GaAs (gallium(III) arsenide) (#136) was studied in PET-OMAD-S (machine-learned potential), where its mean lattice thermal conductivity at 300 K equals 15.24 W/(m K), its lattice thermal conductivity across the c axis at 300 K equals 13.36 W/(m K), its lattice thermal conductivity along the c axis at 300 K equals 18.99 W/(m K) and its mean lattice thermal conductivity at 300 K with a single isotope of each element equals 15.43 W/(m K). Experiment gives GaAs (F-43m) a thermal conductivity of 0.46 W/(cm K) (300 K), a thermal conductivity of 0.455 W/(cm K) and a thermal conductivity of 0.44 W/(cm K), or 44 W/(m K).

Within PET-MAD-S 1.6 (machine-learned potential), AlGa$_{2}$N$_{3}$ (#164) is found to have a mean lattice thermal conductivity at 300 K of 11.49 W/(m K), a lattice thermal conductivity across the c axis at 300 K of 11.15 W/(m K), a lattice thermal conductivity along the c axis at 300 K of 12.16 W/(m K) and a mean lattice thermal conductivity at 300 K with a single isotope of each element of 11.56 W/(m K).

Al4P2AsSb (R3m) (+3% biaxial strain in the (0001) plane) was studied in PET-OMAD-S (machine-learned potential), where its mean lattice thermal conductivity at 300 K equals 20.80 W/(m K), its lattice thermal conductivity across the c axis at 300 K equals 26.59 W/(m K) and its mean lattice thermal conductivity at 300 K with a single isotope of each element equals 20.92 W/(m K).

Within PET-OMat-S (machine-learned potential), wurtzite aluminium phosphide (#186) is found to have a mean lattice thermal conductivity at 300 K of 79.75 W/(m K), a lattice thermal conductivity across the c axis at 300 K of 80.71 W/(m K), a lattice thermal conductivity along the c axis at 300 K of 77.82 W/(m K) and a mean lattice thermal conductivity at 300 K with a single isotope of each element of 79.75 W/(m K). In experiments on AlP (F-43m), the thermal conductivity is 0.9 W/(cm K) (300 K). In experiments on AlP (cubic, F-43m), the thermal conductivity is 92 W/(m K). In experiments on AlP (sphalerite, F-43m), the thermal conductivity is 92 W/(m K) (300 K).

Within PET-MAD-S 1.6 (machine-learned potential), AgAlO2 (I-42d) is found to have a mean lattice thermal conductivity at 300 K of 2.442 W/(m K), a lattice thermal conductivity across the c axis at 300 K of 2.540 W/(m K), a lattice thermal conductivity along the c axis at 300 K of 2.246 W/(m K) and a mean lattice thermal conductivity at 300 K with a single isotope of each element of 2.449 W/(m K).

MgZnSe2 (P-4m2) was studied in r2SCAN, where its mean lattice thermal conductivity at 300 K equals 15.04 W/(m K), its lattice thermal conductivity across the c axis at 300 K equals 15.85 W/(m K), its lattice thermal conductivity along the c axis at 300 K equals 13.41 W/(m K) and its mean lattice thermal conductivity at 300 K with a single isotope of each element equals 16.05 W/(m K).

ordered Mg$_{0.5}$Cd$_{0.5}$CN$_{2}$ (#166) (superlattice with a 2 + 2 repeat) was studied in PBEsol, where its mean lattice thermal conductivity at 300 K equals 5.504 W/(m K), its lattice thermal conductivity across the c axis at 300 K equals 6.156 W/(m K), its lattice thermal conductivity along the c axis at 300 K equals 4.200 W/(m K) and its mean lattice thermal conductivity at 300 K with a single isotope of each element equals 5.552 W/(m K).

Within r2SCAN, delafossite YCuO2 (R-3m) (+3% shear strain between [11-20] and [1-100]) (remark: doubtful: differences from other cells or methods may come from unequal k-meshes, smearings or other settings) is found to have a mean lattice thermal conductivity at 300 K of 20.92 W/(m K), a lattice thermal conductivity across the c axis at 300 K of 19.08 W/(m K), a lattice thermal conductivity along the c axis at 300 K of 24.61 W/(m K) and a mean lattice thermal conductivity at 300 K with a single isotope of each element of 21.29 W/(m K).

Al$_{2}$N$_{3}$Sc (#156) was studied in PET-MAD-S 1.6+D3(BJ) (machine-learned potential), where its mean lattice thermal conductivity at 300 K equals 92.88 W/(m K), its lattice thermal conductivity across the c axis at 300 K equals 115.5 W/(m K), its lattice thermal conductivity along the c axis at 300 K equals 47.74 W/(m K) and its mean lattice thermal conductivity at 300 K with a single isotope of each element equals 92.95 W/(m K).

Within PET-OMAD-S (machine-learned potential), ordered AlP$_{0.25}$As$_{0.5}$Sb$_{0.25}$ (#160) (at p = 1.5 GPa) is found to have a mean lattice thermal conductivity at 300 K of 21.28 W/(m K), a lattice thermal conductivity across the c axis at 300 K of 25.79 W/(m K) and a mean lattice thermal conductivity at 300 K with a single isotope of each element of 21.40 W/(m K).

Within PET-OMAD-S (machine-learned potential), chalcopyrite silver aluminum diselenide is found to have a mean lattice thermal conductivity at 300 K of 0.803 W/(m K), a lattice thermal conductivity across the c axis at 300 K of 0.818 W/(m K), a lattice thermal conductivity along the c axis at 300 K of 0.774 W/(m K) and a mean lattice thermal conductivity at 300 K with a single isotope of each element of 0.806 W/(m K).

Within PET-OMAD-S+D3(BJ) (machine-learned potential), InGa3P4 (Amm2) is found to have a mean lattice thermal conductivity at 300 K of 37.45 W/(m K) and a mean lattice thermal conductivity at 300 K with a single isotope of each element of 38.86 W/(m K).

Within PET-OMat-S+D3(BJ) (machine-learned potential), ceria (CeO2) (Fm-3m) (-1% biaxial strain in the (001) plane) is found to have a mean lattice thermal conductivity at 300 K of 16.95 W/(m K), a lattice thermal conductivity across the c axis at 300 K of 16.59 W/(m K), a lattice thermal conductivity along the c axis at 300 K of 17.68 W/(m K) and a mean lattice thermal conductivity at 300 K with a single isotope of each element of 16.98 W/(m K). Experimentally, unstrained CeO2 (Fm-3m) has a thermal conductivity of 12.1 W/(m K) (typical insulator ceramic), a thermal conductivity of 11.5 W/(m K) (ceramic, 311 K, bulk density 6.20 g/cm3, not fully dense) and a thermal conductivity of 10.8 W/(m K) (300 K).

Within PET-MAD-S 1.6+D3(BJ) (machine-learned potential), AlBN$_{2}$ (#31) is found to have a mean lattice thermal conductivity at 300 K of 69.52 W/(m K) and a mean lattice thermal conductivity at 300 K with a single isotope of each element of 70.90 W/(m K).

Within r2SCAN, chalcopyrite ZnSiP2 (I-42d) (+0.8% uniaxial strain along [100]) is found to have a mean lattice thermal conductivity at 300 K of 25.59 W/(m K), a lattice thermal conductivity across the c axis at 300 K of 24.73 W/(m K), a lattice thermal conductivity along the c axis at 300 K of 27.31 W/(m K) and a mean lattice thermal conductivity at 300 K with a single isotope of each element of 26.55 W/(m K).

half-Heusler PtSnZr was studied in PET-OMat-S (machine-learned potential), where its mean lattice thermal conductivity at 300 K equals 13.43 W/(m K) and its mean lattice thermal conductivity at 300 K with a single isotope of each element equals 14.05 W/(m K).